BaAs$_3$ in P2$_1$/c, no. 14 by r2SCAN+rVV10 => electron effective mass at 17° from the a axis 0.37 m_e, effective electron mass at 17° to the ab-plane normal 0.91 m_e, electron effective mass along b 2.6 m_e
MnSb$_2$F$_{12}$ in P-1, no. 2 by r2SCAN+U+rVV10 => V/N 13.3 Å^3/atom [measured: volume = 14.37 Å³/atom (diffraction)]
Ba$_3$Ca$_3$Mo$_2$N$_8$ in P2$_1$2$_1$2$_1$, no. 19 by r2SCAN => B/G 2.12, longitudinal sound velocity v$_L$ 4.81 km/s, v$_t$ 2.59 km/s, average elastic wave velocity v$_m$ 2.89 km/s, θ$_{Debye}$ 327 K, minimum lattice thermal conductivity κ$_{min}$ 0.80 W m⁻¹ K⁻¹
Mg5Pd3 in P-62m by r2SCAN => ħω_p (intraband, unscreened) 6.28 eV, unscreened plasma energy (minimum over polarisation directions) 5.54 eV, energy of the lowest-lying plasmon 7.49 eV, quasi-static Q$_{LSPR}$ (−ε$_1$/ε$_2$) at 633 nm 0.78, total solar absorptance of an opaque surface 30 %, luminous transmittance of a 10 nm thick film 34 %
RuN2 in Pnnm by r2SCAN => Ru 4d electron count per atom (filled states) 6.5, ruthenium 4d band centre (filled states only, Fermi level at zero) -2.28 eV, N 2p electron count per atom (filled states) 3.4, nitrogen 2p band centre (filled states only, Fermi level at zero) -5.51 eV
Tl2NpGeSe4 in P2/m by r2SCAN+rVV10 => V/N 27.9 Å^3/atom
Co$_2$Ta$_4$Se$_{13}$ in C2/m, no. 12 by r2SCAN+rVV10 => EFG V$_{zz}$ (Co) -5.60 ×10²¹ V/m², cobalt electric field gradient (EFG) asymmetry parameter 0.32, Co quadrupolar coupling constant C$_Q$ (absolute value) 56.8 MHz, highest-frequency Co NQR line 12.0 MHz
MgMnSi in P4/nmm by r2SCAN => d ln M/d ln V 0.86, bulk modulus of elasticity 70.1 GPa
IrAu$_2$Zn$_3$ in Cmmm, no. 65 by r2SCAN => spectral width of the indefinite-permittivity range 0.00 eV, interband ε$_2$ averaged over 800–2500 nm 36
NbPdPtAl in P4mm, no. 99 by r2SCAN => Nb 4d projected DOS at the Fermi level (states/eV per Nb atom) 1.13, Pd 4d projected DOS at the Fermi level (states/eV per Pd atom) 0.33, Pt 5d projected DOS at the Fermi level (states/eV per Pt atom) 0.33, Al 3p projected DOS at the Fermi level (states/eV per Al atom) 0.24
CaLa$_2$ScSe$_4$ in P2/m, no. 10 by r2SCAN+rVV10 => g(E$_F$) 0.50 per eV per atom
Sr$_2$FeNbO$_6$ in I4/m, no. 87 by HSE06 => calculated band gap E$_g$ 3.55 eV [measured: Sr2FeNbO6 (cubic double perovskite, Fm-3m): band gap = 2.06 eV]